First-principles data

In2Sr3As4 (010) surface in C2/m, #12, 8.7 Å slab
functional: HSE06
calculated energy gap: 1.08 eV

GaTi (001) surface in I41/amd, #141, 9.6 Å slab
functional: PBEsol
electronic DOS in a window of about ±0.2 eV centered on the Fermi energy: 0.763 states/eV per atom

H8N2IBr in P4mm, #99
functional: LDA
bulk modulus K: 19 GPa

La3AuS6 in P-1, Y substituting for La (7-fold site), 1 in 9
functional: r2SCAN0
calculated widest DOS gap near the Fermi level EF: 2.504 eV
calculated HOMO-LUMO energy gap ΔEHL: 2.504 eV

Ir3Si in I4/mcm, #140
functional: OFR2
electronic DOS in a window of about ±0.4 eV centered on the Fermi energy: 0.591 states/eV per atom

AcNaTe2 (11-20) surface in R-3m, #166, 4.7 Å slab
functional: HSE06
average nearest-neighbor distance ⟨dNN⟩: 3.083 Å
film thickness t from the outermost nuclear positions: 2.638 Å
separation of the closest pair of atoms: 3.065 Å

NiNbHfSi2 in C2/m, #12
functional: PBEsol
E_form: -0.86 eV atom⁻¹

SnAu5Y6 (010) surface in Cmmm, #65, 15.2 Å slab
functional: r²SCAN
γ_surf: 1.02 J/m^2

thallium arsenic selenide (Tl3AsSe3) in R3m, #160
functional: PET-OMAD-S (machine-learned potential)
E_form: -0.26 eV atom⁻¹

BaGd2O4 in Fd-3m, neutral Ba interstitial, 28-atom cell, from the pure elements
functional: SevenNet-l3i5 (machine-learned potential)
remark: doubtful: a label or description may not fit the structure that was computed
E_f: 2.51 eV

Sn2As2Se5 in P-3m1, #164, substitutional Cu on the Sn site (CuSn), 1/8 substitution
functional: r2SCAN+rVV10
unit-cell parameter a: 3.932 Å
cell length c: 16.26 Å
average distance from the dopant site to its 6 nearest neighbors: 2.892 Å
volume change per atom: -1.542 %

AlMo4Nb2Ti in R-3m, #166, neutral Al-on-Nb antisite defect (AlNb), 32-atom cell, chemical potentials of the pure elements
functional: r²SCAN
E_f: -0.05 eV

TiO2-II in Pbcn, Y substituting for Ti, 1 in 8
functional: r2SCAN+D3(BJ)-ATM
calculated widest DOS gap near the Fermi level EF: 2.796 eV
calculated HOMO-LUMO energy gap ΔEHL: 0.000 eV
experiment: TiO2 (Pbcn): band gap 3.18 eV (powder, nanostructure, valence-loss EELS and UV-VIS diffuse reflectance)

NiTiHf2 in P4/mmm, #123
functional: LDA
electronic DOS in a window of about ±0.2 eV centered on the Fermi energy: 1.062 states/eV per atom
mean Fermi velocity ⟨vF⟩: 2.783 10⁵ m/s

Al2B2P3Sb (11-20) surface in R3m, #160, 5.5 Å slab
functional: PBEsol
γ_surf: 0.97 J/m^2

Cd2Zn3Se5 in R3m, neutral Se vacancy (site 2 of 5), 40-atom cell
functional: HSE12
calculated widest DOS gap near the Fermi level EF: 2.157 eV
calculated HOMO-LUMO energy gap ΔEHL: 2.157 eV

Bi2TmO4Cl in P4/mmm, #123, substitutional S on the Cl site (SCl), 1/4 substitution
functional: PBEsol
unit-cell parameter a: 3.809 Å
cell length c: 8.759 Å
average distance from the dopant site to its 20 nearest neighbors: 3.501 Å
volume change per atom: -1.712 %

AuAsTe (110) surface in Pnma, #62, 8.5 Å slab
functional: r²SCAN
remark: doubtful: it includes the strain energy of another functional's geometry
γ_surf: 0.30 J/m^2

In2Cu9Sc in C2/m, #12, neutral interstitial H atom (H_i), 36-atom cell, chemical potentials of the pure elements
functional: r2SCAN+rVV10+SOC
remark: doubtful: it includes the strain energy of another functional's geometry
E_f: 0.07 eV

ordered TaSe0.25S2.75 in Pm, #6
functional: rev-vdW-DF2
electronic DOS in a window of about ±0.4 eV centered on the Fermi energy: 0.178 states/eV per atom

Ca2SrTe3 in Immm, #71
functional: r2SCAN+D3(BJ)
calculated direct band gap: 2.654 eV

V6HfP4 in P-6m2, #187
functional: HSE06
electronic DOS in a window of about ±0.4 eV centered on the Fermi energy: 0.562 states/eV per atom

Y4PoTe3 in Pm-3m, #221
functional: HSE06
calculated energy gap: 0.00 eV

MgCd4Se2Te3 in Cm, neutral Se-on-Te antisite (next to 3 Cd and 1 Mg), 30-atom cell, from the pure elements
functional: PET-OMat-S (machine-learned potential)
E_f: -0.38 eV